Simulation summary

[r2SCAN+U] Fe2OF3 [#4]: total magnetic moment per atom = 0.00 μB/atom
[HSE06] IrSeI [#216]: computed E_gap = 2.04 eV
[PBE] RbMnVO4 [#173]: total magnetic moment per atom = 0.00 μB/atom
[r2SCAN+rVV10] RbPtP [P-6m2]: formation energy from the elements = -0.56 eV/atom
[PBE] K3Mn3Br4Cl8 [#2]: crystal density = 2.68 g cm⁻³, signed distance to the hull of all other phases (positive above) = 13 meV per atom, cohesive energy (E_coh) = 2.99 eV/atom
[r²SCAN] Li2LaTa2O7 [#139]: computed E_gap = 0.00 eV
[r2SCAN+U] Sr2MnRuO6 [#87]: formation energy from the elements = -2.37 eV/atom
[HSE06] TlInP2S6 [P-31c]: computed minimum vertical gap between the valence and conduction bands = 1.76 eV
[r²SCAN] Sc2Ti2CuP4 [#187]: formation energy from the elements = -1.26 eV/atom
[r²SCAN] BaMn2Sb2 [#139]: maximum on-site magnetic moment = 4.15 μB, μ0M = 0.00 T, E(lowest non-FM order) − E(FM) = -306.9 meV per magnetic atom [expt.: ordered moment 3.83 μB (tetragonal ThCr2Si2-type, single crystal, for Mn, 6 K, single-crystal neutron diffraction)]
[r2SCAN+D4] (SBrF2)(BF4) [P21/m]: crystal density = 2.84 g cm⁻³, signed distance to the hull of all other phases (positive above) = 39 meV per atom
[HSE06] PbGeTeO6 [#149]: computed minimum vertical gap between the valence and conduction bands = 3.83 eV